Calculated properties

Mo3Fe3Ga2 intermetallic (space group R-3m) was studied in MACE-MPA-0 (machine-learned potential), where its second-order elastic constant C44 equals 48.77 GPa, its VRH Poisson's ratio equals 0.372, its longitudinal sound velocity v_l (polycrystalline) equals 5.353 km/s, its shear sound speed (polycrystalline) equals 2.414 km/s and its Debye temperature (elastic) equals 339.8 K. niobium monophosphide (space group I41md) was studied in MACE-MPA-0+D3(BJ) (machine-learned potential), where its second-order elastic constant C44 equals 111.7 GPa, its VRH Poisson's ratio equals 0.296, its longitudinal sound velocity v_l (polycrystalline) equals 7.860 km/s, its shear sound speed (polycrystalline) equals 4.230 km/s and its Debye temperature (elastic) equals 569.3 K. In experiments on it, the C44 is 109 GPa (tetragonal non-centrosymmetric, single crystal, 77 K, ultrasound pulse-echo). Within PET-OMat-S (machine-learned potential), Ru4GeSi3 (space group R3) is found to have a second-order elastic constant C44 of 74.90 GPa. Within PET-MAD-S 1.6 (machine-learned potential), TaNbN2 (tantalum niobium nitride) (space group P3m1) is found to have a second-order elastic constant C44 of 43.75 GPa, a VRH Poisson's ratio of 0.380, a longitudinal sound velocity v_l (polycrystalline) of 5.775 km/s, a shear sound speed (polycrystalline) of 2.540 km/s and a Debye temperature (elastic) of 363.5 K. Ag3NbSe4 (space group P-43m) was studied in PBE+D3(BJ)-ATM, where its second-order elastic constant C44 equals 6.61 GPa. Within PBE, LiCuPbN2 (space group P-4m2) is found to have a second-order elastic constant C44 of 23.18 GPa, a VRH Poisson's ratio of 0.315, a longitudinal sound velocity v_l (polycrystalline) of 4.253 km/s, a shear sound speed (polycrystalline) of 2.210 km/s and a Debye temperature (elastic) of 308.1 K. Within PBE, fcc lutecium is found to have a second-order elastic constant C44 of 32.14 GPa. Within MEAM (force field), Fe3Co2Ni intermetallic (space group P4/mmm) is found to have a second-order elastic constant C44 of 140.0 GPa. Within PET-OMat-S (machine-learned potential), V2SeS (space group P-6m2) is found to have a second-order elastic constant C44 of 135.3 GPa, a VRH Poisson's ratio of 0.180, a longitudinal sound velocity v_l (polycrystalline) of 6.000 km/s, a shear sound speed (polycrystalline) of 3.749 km/s and a Debye temperature (elastic) of 504.2 K. 1T-vanadous chloride (space group P-3m1) was studied in LDA (remark: not the ground state), where its second-order elastic constant C44 equals 11.81 GPa, its maximum local spin moment equals 3.067 Bohr magnetons and its VRH Poisson's ratio equals 0.273. Heusler LiAg2In was studied in PBE+D3(BJ), where its second-order elastic constant C44 equals 43.94 GPa and its VRH Poisson's ratio equals 0.374. Within SevenNet-0 (machine-learned potential), Pb2Pd3Ge (lead palladium germanide) (space group R-3m) is found to have a second-order elastic constant C44 of 5.85 GPa, a VRH Poisson's ratio of 0.428, a longitudinal sound velocity v_l (polycrystalline) of 3.045 km/s, a shear sound speed (polycrystalline) of 1.082 km/s and a Debye temperature (elastic) of 135.5 K. Within WC, MgPbN2 (magnesium lead nitride) (space group R-3m) is found to have a second-order elastic constant C44 of 82.99 GPa, a VRH Poisson's ratio of 0.208, a longitudinal sound velocity v_l (polycrystalline) of 5.566 km/s, a shear sound speed (polycrystalline) of 3.378 km/s and a Debye temperature (elastic) of 475.4 K. ZrTiNbN3 (zirconium titanium niobium nitride) (space group P3m1) was studied in PET-OMat-S (machine-learned potential), where its second-order elastic constant C44 equals 170.0 GPa. Within Stillinger-Weber (force field), CdZnS2 (cadmium zinc sulfide) (space group I-42d) is found to have a second-order elastic constant C44 of 38.73 GPa, a VRH Poisson's ratio of 0.295, a longitudinal sound velocity v_l (polycrystalline) of 5.089 km/s, a shear sound speed (polycrystalline) of 2.743 km/s and a Debye temperature (elastic) of 324.3 K. Within PET-OMat-S (machine-learned potential), MnIr6Ni5 intermetallic (space group P4/mmm) is found to have a second-order elastic constant C44 of 173.9 GPa. Within SevenNet-l3i5 (machine-learned potential), Na2TaNbO6 (sodium tantalum niobium oxide) (space group R3) is found to have a second-order elastic constant C44 of 41.59 GPa. TaNbC2 (tantalum niobium carbide) (space group P-6m2) was studied in PET-OMat-S (machine-learned potential), where its second-order elastic constant C44 equals 59.74 GPa, its VRH Poisson's ratio equals 0.328, its longitudinal sound velocity v_l (polycrystalline) equals 6.244 km/s, its shear sound speed (polycrystalline) equals 3.157 km/s and its Debye temperature (elastic) equals 464.4 K. L10 NiFe (space group P4/mmm) was studied in PET-OMat-S (machine-learned potential), where its second-order elastic constant C44 equals 121.6 GPa, its VRH Poisson's ratio equals 0.287, its longitudinal sound velocity v_l (polycrystalline) equals 5.788 km/s, its shear sound speed (polycrystalline) equals 3.163 km/s and its Debye temperature (elastic) equals 469.4 K. In experiments on NiFe (alloy, Fm-3m), the Debye temperature is 419 K (from elastic constants, from low-temperature single-crystal elastic constants). yttrium orthotantalate (space group I41md) was studied in SevenNet-0 (machine-learned potential), where its second-order elastic constant C44 equals 67.55 GPa, its VRH Poisson's ratio equals 0.340, its longitudinal sound velocity v_l (polycrystalline) equals 6.086 km/s, its shear sound speed (polycrystalline) equals 3.000 km/s and its Debye temperature (elastic) equals 420.4 K. Cd2HgZnS4 (cadmium mercury zinc sulfide) (space group P3m1) (P3m1 order with 30% unlike pairs) was studied in PET-OMAD-S+D3(BJ) (machine-learned potential), where its second-order elastic constant C44 equals 14.98 GPa, its max. Γ phonon freq. (computed cell) equals 335.5 1/cm and its configurational energy relative to the ordered P3m1 structure containing 20% unlike pairs equals 0.755 meV per atom. HoRu2Sn2 (space group I4/mmm) was studied in PET-OMat-S (machine-learned potential), where its second-order elastic constant C44 equals 15.90 GPa. Hf3Sb2S3 (space group P-62m) was studied in MACE-MPA-0 (machine-learned potential), where its second-order elastic constant C44 equals 29.99 GPa, its VRH Poisson's ratio equals 0.290, its longitudinal sound velocity v_l (polycrystalline) equals 3.854 km/s, its shear sound speed (polycrystalline) equals 2.096 km/s and its Debye temperature (elastic) equals 246.8 K. Within MACE-MPA-0 (machine-learned potential), Ba3Au2O6 (space group I4/mmm) is found to have a second-order elastic constant C44 of 22.66 GPa, a VRH Poisson's ratio of 0.348, a longitudinal sound velocity v_l (polycrystalline) of 3.863 km/s, a shear sound speed (polycrystalline) of 1.867 km/s and a Debye temperature (elastic) of 240.3 K.